DFT results

Compound & Symmetry & measured & Method & Result \\
\hline
Pd$_{6}$PtHg$_{2}$Tl & Cmmm & - & r²SCAN & enthalpy of formation -0.18 eV per atom \\
bct5 Si & I4/mmm & - & GGA-PBE & magnetic moment 0.00 μ_B/atom \\
ZrCrP & P-62m & - & r²SCAN & magnetic moment 0.74 μ_B/atom \\
Al4SiP2S & I-42m & - & HSE06+D3 & enthalpy of formation -0.53 eV per atom \\
RbOsCl6 & R-3 & - & r2SCAN+rVV10 & largest local moment 1.59 μ_B; magnetization 0.00 T; FM stabilisation energy against the most favourable competing order -37 meV per magnetic atom \\
CaSnF6 & R-3 & - & GGA-PBE & ρ$_{calc}$ 2.94 g/cc; signed distance to the hull of all other phases (positive above) -124 meV atom⁻¹; E$_{coh}$ 4.57 eV per atom \\
CrVO$_{5}$ & P4/n & - & r2SCAN+U+rVV10 & computed band-gap energy 1.99 eV \\
Sr3Lu2O2F8 & C2/m & - & r²SCAN & enthalpy of formation -4.13 eV per atom \\
Sr$_{3}$MnFeO$_{7}$ & I4mm & - & r²SCAN & volume per atom 12.2 Å³ per atom \\
LaPdCd$_{2}$ & Cmcm & - & GGA-PBE & magnetic moment 0.00 μ_B/atom \\
SrSmIr & Pbcm & - & r²SCAN & volume per atom 29.5 Å³ per atom \\
KNb$_{2}$Se$_{4}$ & Pmm2 & - & r2SCAN+rVV10 & magnetic moment 0.09 μ_B/atom \\
Hg3Au2S4 & C222 & - & r2SCAN+rVV10 & magnetic moment 0.00 μ_B/atom \\
MnOF & P21/c & - & r2SCAN+rVV10 & enthalpy of formation -2.45 eV per atom \\
ThCr2Si2-type LaCo2Si2 & I4/mmm & - & GGA-PBE & enthalpy of formation -0.72 eV per atom \\
SrCuSF & P4/nmm & band gap 3.1 eV & HSE & computed band-gap energy 2.96 eV \\
LiSr$_{3}$SbO$_{6}$ & R$\bar{3}$c & - & r²SCAN & enthalpy of formation -2.62 eV per atom \\
Be4Cl3F5 & P1 & - & r²SCAN & ρ$_{calc}$ 2.03 g/cc; signed distance to the hull of all other phases (positive above) 31 meV atom⁻¹; E$_{coh}$ 4.71 eV per atom \\
Co3Rh4In & Im-3m & - & r²SCAN & largest local moment 2.34 μ_B; magnetization 1.02 T; absolute spin polarisation at the Fermi level 71 %; FM stabilisation energy against the most favourable competing order 194 meV per magnetic atom \\
MgMn$_{2}$TiO$_{6}$ & R3 & - & r2SCAN+U & volume per atom 10.3 Å³ per atom \\
cubic KBH4 & F-43m & density 1.178 g/cm³ (cubic) & GGA-PBE & ρ$_{calc}$ 1.18 g/cc; signed distance to the hull of all other phases (positive above) -199 meV atom⁻¹; E$_{coh}$ 3.09 eV per atom \\
Cu$_{2}$AlBSe$_{4}$ & Pc & - & r²SCAN & volume per atom 19.2 Å³ per atom \\
ZrO$_{2}$ & P4/nmm & ZrO2 (P21/c): volume 11.70 Å³/atom (diffraction) & GGA-PBE & volume per atom 10.7 Å³ per atom \\
Ti$_{6}$Ni$_{7}$Al$_{8}$Si$_{8}$ & Fm$\bar{3}$m & - & r²SCAN & ρ$_{calc}$ 4.95 g/cc; signed distance to the hull of all other phases (positive above) 57 meV atom⁻¹; E$_{coh}$ 5.01 eV per atom; electronic density of states at the Fermi level N(E$_{F}$) 0.49 per eV per atom \\